Calculated properties

## diamond-cubic germanium (#227), (311) face, H-terminated 7.0 Å slab
DFT-PBE results
slab thickness between the outermost non-H nuclei: 5.545 Å
shortest distance between non-H atoms: 2.464 Å

## orthorhombic Hf2N5Nb2Ta (#44)
DFT (r2SCAN) results
ρ_calc: 11.93 g/cm3
mean nearest-neighbour (NN) spacing: 2.202 Å
lattice parameter along the a axis: 3.127 Å
unit-cell parameter b: 4.408 Å
c-axis lattice parameter: 16.04 Å
average distance d_avg from Hf to the 6 nearest atoms: 2.206 Å

## rhombohedral AlAs2Ga3P2 (#160), neutral gallium antisite on the aluminum site, 32-atom simulation cell
WC results
computed widest gap in the density of states around EF: 0.858 eV
computed energy gap between occupied and unoccupied states: 0.858 eV

## cubic STO
AM05+U results
Voigt–Reuss–Hill shear modulus: 114.5 GPa
modulus of elasticity (Hill average): 282.6 GPa
elastic stiffness coefficient c11: 337.3 GPa
elastic stiffness coefficient c12: 96.47 GPa
elastic stiffness coefficient c44: 110.8 GPa
observed: shear modulus = 112.8 GPa (pulse-echo ultrasonics at ambient conditions), Young's modulus = 285 GPa, C11 = 317.6 GPa (cubic perovskite, single crystal, 295 K), C12 = 100.64 GPa (cubic, single crystal, 298 K), C44 = 125 GPa (cubic perovskite, resonant ultrasound spectroscopy)

## TiTaSi2 (Immm), (010) surface, 9.1 Å film
DFT-PBE results
γ_surf: 1.37 J m⁻²

## monoclinic MoS4Te4W3 (#6), sulfur-site bromine (site 2 of 4), site fraction 1/8
r2SCAN+D3(BJ) results
substitution energy: 0.90 eV

## trigonal Hf2SSe3 (#164), sulfur-site bismuth, site fraction 1/6
DFT (r2SCAN) results
computed widest gap in the density of states around EF: 0.512 eV
computed energy gap between occupied and unoccupied states: 0.000 eV
observed: undoped Hf2SSe3 (alloy, P-3m1): band gap = 1.35 eV (300 K, optical absorption edge)

## monoclinic GeNiRuSi (#4)
DFT (r2SCAN) results
lattice parameter along the a axis: 4.643 Å
unit-cell parameter b: 4.646 Å
c-axis lattice parameter: 4.707 Å
angle β between the conventional lattice vectors a and c: 90.42 deg